With r²SCAN+rVV10, we obtain for AgMgCl3 in R-3 a mean atomic volume of 21.9 Å³ per atom.

Calculations on trigonal Ti4IrB3C2 in P-3m1, No. 164 with r²SCAN yield a mean atomic volume of 10.2 Å³ per atom.

Calculations on tetragonal ZnIn8Al6SiP16 in P-4, No. 81 with r²SCAN+rVV10 yield a mean atomic volume of 22.5 Å³ per atom.

Calculations on Li17Si12 in I-43m with r²SCAN yield a mean atomic volume of 15.0 Å³ per atom.

With r²SCAN, we obtain for trigonal ordered Ge0.25Si0.75O2 in P3_221, No. 154 a mean atomic volume of 12.8 Å³ per atom.

Calculations on monoclinic Y7AlSi8O28 in P2, No. 3 with PBE0 yield a mean atomic volume of 12.5 Å³ per atom.

Calculations on cubic Nd32RhBi15Sb16 in Pm-3m, No. 221 with r²SCAN yield a mean atomic volume of 33.3 Å³ per atom.

Calculations on trigonal NaLiZnTe2 in P3m1, No. 156 with r²SCAN yield a mean atomic volume of 26.3 Å³ per atom.

Calculations on triclinic Pb2Sc4TiO12 in P-1, No. 2 with r²SCAN yield a mean atomic volume of 11.8 Å³ per atom.

Calculations on monoclinic Mg12Cd5Zn12GeSe30 in Cm, No. 8 with HSEsol yield a mean atomic volume of 24.9 Å³ per atom.

Calculations on triclinic Mg15GaSi15BAs32 in P1, No. 1 with r²SCANh yield a mean atomic volume of 22.9 Å³ per atom.

With r²SCAN, we obtain for tetragonal BaHfN2 in P4/nmm, No. 129 a mean atomic volume of 17.9 Å³ per atom.

With r²SCAN, we obtain for rhombohedral Co3AlO6 in R3, No. 146 a mean atomic volume of 8.5 Å³ per atom.

Calculations on Sc6Ti6ON10 in C2/m with r²SCAN yield a mean atomic volume of 10.8 Å³ per atom.

Calculations on tetragonal LuZrSn in P4/nmm, No. 129 with r²SCAN yield a mean atomic volume of 25.2 Å³ per atom.

Calculations on calcite-type AlBO3 in R-3c with r²SCAN yield a mean atomic volume of 7.9 Å³ per atom. Measurements on it find a volume of 7.91 Å³/atom (diffraction).